1. AuAg2CuIn12 [Pmm2], biaxially strained by -0.8% in the (100) plane: DFT-r2SCAN volume 24.3 Å³/atom
2. MnFeNi6 [P4/mmm]: DFT-PBE volume 11.3 Å³/atom
3. NaAuTe [P6_3/mmc], -1% [0001] uniaxial strain: MACE-MPA-0 (machine-learned potential) volume 27.8 Å³/atom; vs observed: unstrained NaAuTe (P63/mmc): volume = 25.54 Å³/atom (diffraction)
4. Zn2SSe [P3m1], at 3 GPa: DFT-PBEsol volume 19.9 Å³/atom
5. TaNbP2 [Pmm2], +2% uniaxial strain along [010]: DFT-PBEsol volume 15.6 Å³/atom
6. Ge5SiC2 [R3m], -1% biaxial strain in the (0001) plane: DFT-PBEsol volume 16.4 Å³/atom
7. SiGe3 [P3m1]: SevenNet-l3i5 (machine-learned potential) volume 22.9 Å³/atom
8. TiNi2AuZn2 [P4mm], biaxially strained by -0.8% in the (100) plane: DFT-PBE volume 13.8 Å³/atom
9. ZrPb2O6 [C222]: MACE-MPA-0 (machine-learned potential) volume 27.0 Å³/atom
10. FePtO3 [Cmcm], under 4 GPa: DFT-PBE volume 10.2 Å³/atom
11. MoSeTe [P3m1], at 2 GPa: PBE+D3(BJ) volume 21.0 Å³/atom
12. Ga6BSi2 [P-62m]: DFT-PBE volume 16.5 Å³/atom